First-principles data

Task: estimate the DFT-r2SCAN result for B1 SZn (remark: doubtful; without LO-TO splitting).
Answer: ω_max(Γ) 61 1/cm
As measured, SZn (F-43m) has a highest zone-centre phonon of 276.9 cm⁻¹ (inelastic neutron scattering at room temperature).

Task: estimate the SevenNet-l3i5 (machine-learned potential) result for ordered NaGeCl1.5Br1.5 in P-4m2 (remark: without LO-TO splitting).
Answer: ω_max(Γ) 184 1/cm